Crystal  Symmetry  Case  Functional  Remark  V/N [Å³/atom]  observed
Ga5Fe2Ti  I4/mmm, No. 139  -  r²SCAN  -  14.1  -
PbAg2BaSSe3  Cm, No. 8  -  r²SCAN  -  27.7  -
Ta2Co  I4/mcm  -2% biaxial strain in the (110) plane  PBEsol  -  14.8  unstrained Ta2Co (I4/mcm): volume = 15.49 Å³/atom (diffraction)
Zr4Sr3BaO12  P-42m, No. 111  -  r²SCAN  -  14.2  -
Ni2IrV2Si4  P3m1, No. 156  +2% uniaxial strain parallel to [0001]  PBEsol  -  14.2  -
CuAgCrO4  I-4  -  vdW-DF2  -  16.4  -
TaZrAl2N4  P2/m, No. 10  -  PBEsol  -  9.8  -
In2AlMnCa  P4/mmm, No. 123  -  PET-OMat-S (machine-learned potential)  not the ground state  23.5  -
Al2Ga3InAs2Sb4  P1, No. 1  -  HSE06  -  27.9  -
Co3Sn4  R-3m  -  r²SCAN  -  17.0  -
chalcopyrite copper indium disulfide  -  -  CHGNet 0.3.0+D3(BJ) (machine-learned potential)  -  20.7  volume = 21.04 Å³/atom (diffraction)
AlIrTiCa  P4/nmm, No. 129  (110) plane strained biaxially by -1%  PBEsol  -  16.8  -